Calculated properties

formula; symmetry; case; method; volume per atom [Å³/atom]; lab value
Al₃In₃Sb₂As₄; P3m1; at 2 gigapascals; MS0; 27.1; -
InCu₂; Cmcm; at 4 gigapascals; MS-B86bl; 14.3; -
D019 Fe3Sn; P63/mmc; -1.2% biaxial strain in the (0001) plane; DFT (r2SCAN); 13.9; unstrained Fe3Sn (P63/mmc): volume = 13.98 Å³/atom (diffraction)
RbLi2InBr5Cl; P1; -; r2SCAN+rVV10; 31.0; -
Sn₃CuBa; I4mm; -0.5% equibiaxial strain in (100); MACE-MPA-0 (machine-learned potential); 27.4; -
TiAg₂MgSe₄; I4̄; -; hybrid DFT (HSE06); 26.2; -
ZnMgO₂; P6̄m2; at 1.5 gigapascals; rigid-ion Morse (force field); 10.9; -
Bi2Te3-type In₂Te₃; -; uniaxial [0001] strain of -2.4%; rVV10; 31.9; unstrained In2Te3 (F-43m): volume = 35.18 Å³/atom (diffraction)
Al₄NbTaHf₆; C2/m; -; DFT (r2SCAN); 19.0; -
AgTi₃; P6₃/mmc; -; SCAN+rVV10; 16.7; AgTi3 (P4/mmm): volume = 17.31 Å³/atom (diffraction)
PtTa; Pmma; uniaxial [001] strain of -1%; DFT-PBEsol; 15.9; -
AlIn₂P₃; C222₁; -; DFT (r2SCAN); 23.8; -
Bi2O2Se; I4/mmm; -; PET-MAD-S 1.6 (machine-learned potential); 18.6; volume = 18.49 Å³/atom (diffraction)
Ti₂Ba₃O₆; I4/mmm; -; MACE-MPA-0 (machine-learned potential); 16.6; -
GeO2; P1; -; PET-OMat-S (machine-learned potential); 20.1; GeO2 (P42/mnm): volume = 9.26 Å³/atom (diffraction)
InScY₂N₄; P4/mmm; -; DFT-PBEsol; 13.2; -